Simulation summary

formula	symmetry	case	theory	remark	result	observed
monoclinic CuInSe3Zn	Cm	-	DFT-PBEsol	-	bulk modulus 63 GPa	-
HfPt6Ga	P4/mmm	-	DFT-r2SCAN	-	phonon-limited resistivity at 300 K 30.0 μΩ cm	-
Ni2In	Fd-3m	-	DFT-PBEsol	-	formation energy -0.05 eV per atom	-
V4RhAu3	I4/mmm	-	DFT-PBEsol	-	computed band gap 0.00 eV	-
trigonal F6NbZn	P312	under 5 GPa	DFT-r2SCAN	-	computed band gap 0.00 eV	-
CaMgGe	P63mc	-	PET-OMAD-S (machine-learned potential)	-	bulk modulus 44 GPa	-
Ba3B2Ti3O12	P-62m	-	optB86b-vdW	-	computed smallest direct gap 2.548 eV	-
orthorhombic FeSSe	Pmn21	shear strain of +1.5% between the [010] and [001] directions	DFT-PBEsol	-	energy relative to the unstrained cell 1.453 meV/atom; shear stress 2.162 GPa	-
GeSSe	Cc	-	DFT-HSE06	-	volume 26.7 Å³ per atom	-
1T-hafnium disulfide	-	ε_biax = +1.5% in the (0001) plane	r2SCAN+rVV10	-	volume 22.8 Å³ per atom	-
SrH2PbO2Cl2	Cm	-	DFT-HSE06	-	volume 18.3 Å³ per atom	-
cubic Er3InO	Pm-3m	cell parameters taken from Sc3InO	DFT-PBEsol	-	mean distance to the nearest neighbour 2.378 Å; mean distance from the Er site to its 2 nearest neighbours 2.196 Å	-
cubic Ba3F8Ra	Pm-3m	-	PET-MAD-S 1.6+D3(BJ) (machine-learned potential)	-	shear modulus (Hill average) 26.83 GPa; Young's modulus (Hill average) 70.19 GPa; highest zone-centre vibration of the computed cell 310.4 cm⁻¹; energy of mixing from RaF2 and BaF2 in the Fm-3m structure -11.96 meV/atom; Poisson's ratio (Hill average) 0.308; longitudinal speed of sound in a polycrystal 4.222 km/s	-
orthorhombic Na2O4PTl	Imm2	-	evGW@r2SCAN	-	computed smallest direct gap 6.092 eV	-
tetragonal AgV	P4/nmm	under 16 GPa	PBEsol+DMFT	-	computed band gap 0.00 eV	-
rhombohedral ordered Mg0.75Cd0.25O	R-3m	-	rSCAN	-	formation energy -2.56 eV per atom	-
Ba10CaLa	I4/mmm	-1% biaxial strain in the (100) plane	DFT-r2SCAN	-	lowest optical phonon at the zone centre (negative if imaginary) 28.46 cm⁻¹	-
monoclinic SSeSn3Te3Zn2	Cm	cell parameters taken from Pb3Zn2SeSTe3	DFT-PBEsol	without LO-TO splitting	highest zone-center phonon 316 cm⁻¹	-
trigonal AsGaGeSe	P3m1	cell parameters taken from GeGaAsS	r2SCANh	-	computed smallest direct gap 1.563 eV	-
Hf2GeN4	I-42d	-	DFT-PBEsol	-	lowest optical phonon at the zone centre (negative if imaginary) 78.44 cm⁻¹; mean electronic relative permittivity 7.791; long-wavelength refractive index (mean over directions) 2.791; birefringence (extraordinary less ordinary index) 0.115	-
monoclinic Au2S3SnTeZn	Cm	cell parameters taken from Au2CdSnS3Te	DFT-r2SCAN	-	mean distance to the nearest neighbour 2.416 Å; mean distance from the Zn site to its 4 nearest neighbours 2.503 Å	-
tetragonal BaSiSr	P42/mmc	-	PET-OMat-S (machine-learned potential)	-	formation energy -0.29 eV per atom	-
trigonal GaInSeTe	P3m1	-1.5% equibiaxial strain in (0001), other strain components zero	MACE-MPA-0+D3(BJ) (machine-learned potential)	-	lowest optical phonon at the zone centre (negative if imaginary) 17.84 cm⁻¹	-
tetragonal Nb2SbTi	P42/mmc	-	MACE-MPA-0 (machine-learned potential)	without LO-TO splitting	highest zone-center phonon 308 cm⁻¹	-
triclinic CdNa2S3SeSn	P1	-	DFT (LDA)	doubtful: it includes the strain energy of another functional's geometry	energy of mixing from Na2CdSnS4 and Na2CdSnSe4 in the I-4 structure 0.586 meV/atom	-
rhombohedral ordered Ga0.4Al0.6N	R3m	-	DFT-PBEsol	-	electron effective mass 0.24 electron masses	-
Ca2Zr3O8	C2/m	-	DFT-HSE06	without LO-TO splitting	highest zone-center phonon 654 cm⁻¹	-
trigonal selenium	-	ε_biax = +3% in the (0001) plane	rev-vdW-DF2	-	volume 26.3 Å³ per atom	unstrained Se (P3121): volume 27.26 Å³/atom (diffraction)
GaAl3As4	P3m1	-	DD-PBE0	-	computed smallest direct gap 1.786 eV	Ga0.25Al0.75As (alloy, F-43m): smallest direct gap 2.42 eV (300 K, Schottky barrier photoresponse)
orthorhombic Ir2Ni	Immm	-	DFT-PBEsol	-	transverse speed of sound in a polycrystal 3.017 km/s; elastic Debye temperature 426.6 K	-
BeCd2Zn2Te5	Imm2	-	DFT-PBEsol	without LO-TO splitting	highest zone-center phonon 437 cm⁻¹	-
cubic NSc6Sn2	Fm-3m	-	HSE12	-	lowest optical phonon at the zone centre (negative if imaginary) 106.5 cm⁻¹	-